Computed values

ordered W$_{0.5}$Mo$_{0.5}$S$_2$ (No. 65) by revPBE → calculated band-gap energy 0.00 eV [lab value: W0.5Mo0.5S2 (alloy, P63/mmc): band gap 1.4 eV (photoluminescence at ambient conditions)]
IrCoSi2 (P21), (001) surface, 18.5 Å film by AM05 → calculated band-gap energy 0.00 eV